{"formula": "chalcopyrite CuGaS2", "sg": "I-42d", "case": "+1.5% uniaxial strain along [100]", "xc": "evGW@r2SCAN", "calculated bandgap energy [eV]": 2.06, "lab value": "unstrained CuGaS2 (chalcopyrite, I-42d): band gap = 2.4 eV (direct)"}
{"formula": "rhombohedral CaCuCl6", "sg": "R-3, rhombohedral", "xc": "GAM", "remark": "doubtful: it includes the strain energy of another functional's geometry", "formation energy [eV atom⁻¹]": -0.75}
{"formula": "orthorhombic SrCoNiP2", "sg": "F222, orthorhombic", "case": "atomic ordering with F222 symmetry", "xc": "r²SCAN", "density [g cm⁻³]": 5.322, "average distance from each atom to its closest neighbor [angstrom]": 2.398, "a [angstrom]": 5.370, "unit cell dimension b [angstrom]": 11.34, "unit-cell parameter c [angstrom]": 16.43}
{"formula": "NbNi2", "sg": "Fd-3m", "case": "+1.6% biaxial strain in the (001) plane, other dimensions held", "xc": "r²SCAN", "DOS within ~0.2 eV of EF [states/eV per atom]": 1.698, "strain energy Es [meV/atom]": 9.105, "average of the two in-plane principal stresses (tension taken as positive) [GPa]": 7.363}
{"formula": "rhombohedral MgAg4As2", "sg": "R-3m, rhombohedral", "xc": "HSE", "DOS within ~0.2 eV of EF [states/eV per atom]": 0.066}
{"formula": "rhombohedral EuCa6", "sg": "R-3, rhombohedral", "xc": "SOGGA", "DOS within ~0.2 eV of EF [states/eV per atom]": 1.433, "DOS spin polarization near EF [%]": 12.87, "maximum spin magnetic moment on a single atom [μB]": 6.691}
{"formula": "rhombohedral SnCdTe2", "sg": "R3m, rhombohedral", "xc": "r²SCAN", "density [g cm⁻³]": 5.007, "average distance from each atom to its closest neighbor [angstrom]": 2.895, "a [angstrom]": 4.553, "unit-cell parameter c [angstrom]": 26.95, "mean distance between the tin site and the 4 closest atoms [angstrom]": 3.167}
{"formula": "orthorhombic BaCa2Hg4", "sg": "Immm, orthorhombic", "xc": "r²SCAN", "density [g cm⁻³]": 8.141, "average distance from each atom to its closest neighbor [angstrom]": 3.136, "a [angstrom]": 4.005, "unit cell dimension b [angstrom]": 4.983, "unit-cell parameter c [angstrom]": 20.85, "mean distance between the calcium site and the 7 closest atoms [angstrom]": 3.245}
{"formula": "tetragonal TaFe6Ga", "sg": "P4/mmm, tetragonal", "case": "uniaxial ε_[001] = +3%, ε⊥ = 0", "xc": "r²SCAN", "DOS within ~0.2 eV of EF [states/eV per atom]": 0.567, "DOS spin polarization near EF [%]": -36.40, "maximum spin magnetic moment on a single atom [μB]": 2.435}
{"formula": "trigonal Sr2MgTe3", "sg": "P-3m1, trigonal", "xc": "r²SCAN", "elastic Debye temperature θD [K]": 216.5}
{"formula": "trigonal CoAg2Cu3", "sg": "P3m1, trigonal", "xc": "MACE-MPA-0 (machine-learned potential)", "K0 [GPa]": 114}
{"formula": "VSe", "sg": "P63/mmc", "case": "+2.4% biaxial strain in the (10-10) plane", "xc": "GGA-PBEsol", "remark": "not the ground state", "cell volume per atom [Å³ per atom]": 16.9, "lab value": "unstrained VSe (P63/mmc): volume = 16.59 Å³/atom (diffraction)"}
{"formula": "tetragonal Ni3P2", "sg": "P-4m2, tetragonal", "xc": "r²SCAN", "a [angstrom]": 3.226, "unit-cell parameter c [angstrom]": 5.785, "density [g cm⁻³]": 6.563, "average distance from each atom to its closest neighbor [angstrom]": 2.193, "shortest P–neighbor distance in the first coordination shell [angstrom]": 2.189, "longest P–neighbour distance in the first coordination sphere [angstrom]": 2.366}
{"formula": "VCr7", "sg": "I4/mmm", "case": "at 2 GPa", "xc": "optB88-vdW", "DOS within ~0.2 eV of EF [states/eV per atom]": 0.634}
{"formula": "orthorhombic MnAu5", "sg": "Pmmn, orthorhombic", "case": "spins antiparallel between neighbouring (010) planes", "xc": "GGA-PBEsol", "cell volume per atom [Å³ per atom]": 16.6}
{"formula": "ScZr2Cu3Al3", "sg": "Amm2", "xc": "r²SCAN", "cell volume per atom [Å³ per atom]": 16.5}